First-principles data

r2SCAN meta-GGA run on CdSnZn2Te4 (space group I-4) (remark: without LO-TO splitting) finished: highest zone-center phonon = 171 cm-1
HSE06 hybrid DFT run on Ta3Nb2 (space group C2/m) (remark: without LO-TO splitting) finished: highest zone-center phonon = 178 cm-1
rVV10 run on GaTe (space group R-3m), -1.5% uniaxial strain along [11-20] (remark: without LO-TO splitting) finished: highest zone-center phonon = 268 cm-1 [experimental value: unstrained GaTe (monoclinic layered, C2/m): highest zone-centre phonon = 283 cm⁻¹ (single crystal, 300 K, micro-Raman)]
PET-OMat-S (machine-learned potential) run on Al3GaN3As (space group Pm) (remark: without LO-TO splitting) finished: highest zone-center phonon = 714 cm-1
DFT (PBEsol) run on AlZnAu2Mg (space group P3m1) (remark: without LO-TO splitting) finished: highest zone-center phonon = 311 cm-1
r2SCAN meta-GGA run on tellurium (space group P3_121), -1% uniaxial strain parallel to [0001] (remark: without LO-TO splitting) finished: highest zone-center phonon = 145 cm-1 [experimental value: unstrained Te (P3221): highest zone-centre phonon = 142 cm⁻¹ (Raman)]
r2SCAN meta-GGA run on WMoGe4 (space group Cmmm) (remark: without LO-TO splitting) finished: highest zone-center phonon = 269 cm-1
MACE-MPA-0 (machine-learned potential) run on D022 vanadium trialuminide, +0.8% uniaxial strain parallel to [100] (remark: without LO-TO splitting) finished: highest zone-center phonon = 328 cm-1
DFT (PBEsol) run on AuLaBaTe3 (space group Cmcm) (remark: without LO-TO splitting) finished: highest zone-center phonon = 144 cm-1
HSE06 hybrid DFT run on dicalcium stannate (space group Pbam), biaxially strained by +3% in the (001) plane (remark: without LO-TO splitting) finished: highest zone-center phonon = 604 cm-1
EAM (force field) run on Ag5Co (space group Cmmm) (remark: not the ground state; without LO-TO splitting) finished: highest zone-center phonon = 191 cm-1
SevenNet-l3i5+D3(BJ) (machine-learned potential) run on 2H-tungsten(IV) selenide (remark: without LO-TO splitting) finished: highest zone-center phonon = 311 cm-1 [experimental value: highest zone-centre phonon = 310 cm⁻¹ (resonant Raman scattering)]
MACE-MPA-0+D3(BJ) (machine-learned potential) run on In3Ga2P3As2 (space group Imm2), +2% biaxial strain in the (001) plane, other dimensions held (remark: without LO-TO splitting) finished: highest zone-center phonon = 326 cm-1
HSE06 hybrid DFT run on CaIr2SiPb (space group I4mm) (remark: without LO-TO splitting) finished: highest zone-center phonon = 392 cm-1
MACE-MPA-0 (machine-learned potential) run on Li3SbSe2Te2 (space group Cmm2) (remark: without LO-TO splitting) finished: highest zone-center phonon = 334 cm-1
DFT (PBEsol) run on SnCdSeO6 (space group P312) (remark: without LO-TO splitting) finished: highest zone-center phonon = 650 cm-1